Simulation summary

## InGaAlSb₃(11-20) [P3m1], 6.6 Å film
DFT-LDA results
remark: doubtful: the gap is so narrow that the bands may be crossed or inverted
calculated direct band gap: 0.388 eV

## Ga₃AlO₆ [Cm]
GGA-PBE results
calculated max. energy gap near EF: 2.677 eV
calculated HOMO-LUMO gap: 2.677 eV
experiment: Al0.5Ga1.5O3 (alloy, monoclinic beta, C2/m): band gap 5.15 eV (film, XPS energy loss onset)

## GaAlO₃(0001) [R-3], 13.3 Å film
HSE06@PBE results
ionization energy: 7.93 eV

## Li₂AgSb [F-43m]
r²SCAN results
volume per atom: 18.1 Å³ per atom
experiment: volume 17.83 Å³/atom (diffraction)

## tolbachite (CuCl₂), two-dimensional structure, 2 layers
PBEsol+D3 results
largest single-site spin moment (m_max): 0.486 μ_B

## Ti [Fm-3m], (110) surface, 5.7 Å film
GGA-PBEsol results
surface energy per unit area: 2.10 J/m²
experiment: Ti (P63/mmc): mean surface energy 1.7 J/m²

## Ga2BiSb [P4mm]
GGA-PBEsol results
electronic density of states near the Fermi level (within about 0.4 eV): 0.331 states/eV per atom
ΔE_mix vs. P4/nmm GaBi and P4/nmm GaSb: 1.198 meV per atom

## TiPtSi2 [Pmn21], (010) surface, 16.4 Å film
PET-OMat-S (machine-learned potential) results
surface energy per unit area: 1.50 J/m²